{"compound": "cubic Al3U", "space_group": "Pm-3m, #221", "lab value": "volume = 19.23 Å³/atom (diffraction)", "method": "PBEsol", "volume per atom [A^3/atom]": 19}
{"compound": "monoclinic Au3Na2KAsP", "space_group": "Cm, #8", "system": "R3m-ordered", "method": "PBEsol", "volume per atom [A^3/atom]": 23}
{"compound": "rhombohedral InSc2Se", "space_group": "R3m, #160", "method": "mBEEF", "volume per atom [A^3/atom]": 23}
{"compound": "trigonal Ga5InP2Sb4", "space_group": "P3m1, #156", "system": "under biaxial strain of -0.75% in the (0001) plane", "method": "PBEsol", "volume per atom [A^3/atom]": 26}
{"compound": "Ta2Mo4C3", "space_group": "C2/m", "system": "-1.6% biaxial strain in the (001) plane", "method": "PBEsol", "volume per atom [A^3/atom]": 12}
{"compound": "tetragonal CuRuMg2", "space_group": "P4/mmm, #123", "system": "under biaxial strain of +2% in the (110) plane", "method": "HSE06", "volume per atom [A^3/atom]": 15}
{"compound": "trigonal Cs6OSe2", "space_group": "P-3m1, #164", "system": "pressurized to 0.5 GPa", "method": "r2SCAN", "volume per atom [A^3/atom]": 38}
{"compound": "orthorhombic TaY2As3O", "space_group": "Immm, #71", "method": "r2SCAN", "volume per atom [A^3/atom]": 21}